Sn₃TeSe₅ (R3), under biaxial strain of +0.75% in the (0001) plane by DFT (LDA) → volume 26 Å3/atom
Pd₂AuGaSn (P3m1) by MACE-MPA-0 (machine-learned potential) → volume 19 Å3/atom
Ga3AlN4 (Pm) by DFT (r2SCAN) → E_form -0.9 eV/atom
HfTeH2 (R3m) by mBEEF → E_form -0.5 eV/atom
NaCaSeCl (R3m) by DFT (r2SCAN) → E_form -2.1 eV/atom
ordered LiBa₀.₅Ca₀.₅As (P3̄m1), lattice fixed to that of Li₂BaCaP₂ by PBE0 → lowest ω_opt(Γ) (< 0 if imaginary) 85.94 cm^-1
PbGe₂Te₃ (Cm) by DFT-PBEsol → E_form -0.2 eV/atom
ordered Ta₀.₈Nb₀.₂ (R3̄m) by PBEsol+DMFT → max. long-lived d moment (PM state) 0.129 Bohr magnetons, largest instantaneous d-shell magnetic moment 1.729 Bohr magnetons, ratio of the quasiparticle effective mass to the band mass 1.024
Mg₂Hg₄Se₅S (Cm), under biaxial strain of +1.5% in the (100) plane by hybrid DFT (HSE06) (remark: without LO-TO splitting) → top zone-centre optical mode 324 cm^-1
digallium pentatelluride (I4/m), under uniaxial strain of -2.4% in the [001] direction by r²SCAN+D4 → calculated bandgap energy 1.3 eV; vs experiment: Ga2Te5 (I4/m): smallest direct gap 1.36 eV (film, optical absorption corrected for scattering)
ordered Sn₀.₂Ge₀.₈ (R3m), at 3 gigapascals by DFT (r2SCAN) → electronic DOS in a window of about ±0.2 eV centered on the Fermi energy 0.025 states/eV per atom
ordered In₀.₄Ga₀.₂Al₀.₄As (I4̄m2), lattice fixed to that of In₂GaAl₂P₅ by DFT (LDA) → calculated minimum direct energy gap 1.109 eV
Cu₄Zn₃Al (I4/mmm) by DFT-PBEsol → lowest ω_opt(Γ) (< 0 if imaginary) 75.13 cm^-1
CsRbPdF₄ (Pmmm) by LC-ωPBE → lowest ω_opt(Γ) (< 0 if imaginary) 52.68 cm^-1
CdHg5S2Se4 (P1), +1% biaxial strain in the (001) plane by PET-MAD-S 1.6 (machine-learned potential) (remark: without LO-TO splitting) → top zone-centre optical mode 251 cm^-1
ordered In₀.₂₅Ga₀.₅Al₀.₂₅Sb (P4̄2m) by TASK → direction-averaged hole mass mh (harmonic mean) 0.144 m_e
Pd₂In₃ (P3̄m1), (0001) biaxial strain, ε∥ = -2.4%, ε⊥ = 0 by PET-OMat-S (machine-learned potential) → elastic strain energy 14.77 meV/atom, ⟨σ∥⟩ (tension positive) -5.086 GPa
Ni₂CuIn (Fm3̄m) by DFT (LDA) → E_form -0.1 eV/atom
PtTe₅ (P2/m), shear strain of +1.12% between the [010] and [100] directions by DFT-PBEsol → lowest ω_opt(Γ) (< 0 if imaginary) 54.45 cm^-1
Zn8SeTe7 (P3m1) by GW (G₀W₀@r²SCAN) → calculated bandgap energy 1.9 eV
BaY₂S₂Se₂ (Cccm) by MACE-MPA-0 (machine-learned potential) → volume 32 Å3/atom
Zn₃In₂O₆ (R3m) by DFT-PBEsol (remark: without LO-TO splitting) → top zone-centre optical mode 700 cm^-1
D019 MoCo₃ (P6₃/mmc) by DFT (r2SCAN) → electronic DOS in a window of about ±0.2 eV centered on the Fermi energy 0.628 states/eV per atom, spin polarization near the Fermi level 21.50 %, largest single-site spin moment (m_max) 0.817 Bohr magnetons
discandium carbide (I4₁/amd) by r²SCAN+D3(BJ)-ATM → electronic DOS in a window of about ±0.2 eV centered on the Fermi energy 0.462 states/eV per atom